{"compound": "In2Ba3O5Cl2", "space_group": "#139", "system": "start: r²SCAN", "method": "GW (G0W0@r2SCAN)", "calculated band gap [eV]": 3.35}
{"compound": "VO2H2", "space_group": "#12", "method": "r2SCAN+rVV10", "calculated band gap [eV]": 1.25}
{"compound": "Zn2MnSr2Sb2O2", "space_group": "#139", "method": "r2SCAN meta-GGA", "largest atomic magnetic moment [μB]": 4.01, "saturation magnetization [T]": 0.00, "abs((N_↑ − N_↓)/(N_↑ + N_↓)) at EF [%]": 0.0, "energy gain of the FM state over the most stable alternative spin configuration [meV per magnetic atom]": -4.7}
{"compound": "AlFeBO4", "space_group": "#62", "method": "r2SCAN+U", "theoretical density [g cm⁻³]": 4.15, "energy relative to the most stable decomposition products [meV per atom]": -10}
{"compound": "NbSn2ScO6", "space_group": "#163", "method": "HSE06 hybrid DFT", "calculated minimum direct band gap [eV]": 2.86}
{"compound": "CsCl-type RhMn", "method": "r2SCAN meta-GGA", "theoretical density [g cm⁻³]": 9.38, "cohesive energy of the solid [eV/atom]": 4.75, "density of states at the Fermi energy [per eV per atom]": 0.82}
{"compound": "Mn3Sc2Si", "space_group": "#194", "method": "r2SCAN meta-GGA", "formation enthalpy [eV/atom]": -0.37}
{"compound": "ZrAcLiO4", "space_group": "#129", "method": "GGA-PBEsol", "calculated minimum direct band gap [eV]": 3.45}
{"compound": "NiLiF4", "space_group": "#113", "method": "HSE06 hybrid DFT", "formation enthalpy [eV/atom]": -2.36}
{"compound": "BeCoFeV", "space_group": "#131", "method": "r2SCAN meta-GGA", "remark": "the magnetic order is undecided", "magnetization M [Bohr magnetons per atom]": 0.00}
{"compound": "MgHf2Ta4Rh4", "space_group": "R-3m", "method": "GGA-PBE", "magnetization M [Bohr magnetons per atom]": 0.00}
{"compound": "CsGaS2-mC16", "space_group": "C2/c", "expt.": "volume 30.83 Å³/atom (diffraction)", "method": "r2SCAN meta-GGA", "V/N [Å³ per atom]": 31.6}